Calculated properties

hexagonal manganese arsenide by DFT (PBEsol) => spin magnetic moment of Mn 2.37 μ_B, spin magnetic moment of As 0.08 μ_B [observed: ordered moment = 2.7 μB (powder, for Mn, 293 K, form factor extrapolated to H = 0, neutron diffraction), ordered moment = 0.23 μB (NiAs type, for As, antiparallel to Mn moment, ferromagnetic state, neutron diffraction)]
Heusler Mn₂VGa by r²SCAN+D4 => spin magnetic moment of Mn 3.34 μ_B, spin magnetic moment of V 1.98 μ_B [observed: ordered moment = -1.28 μB (for Mn, 295 K, neutron diffraction at room temperature), ordered moment = 0.71 μB (for V, 295 K, neutron diffraction at room temperature)]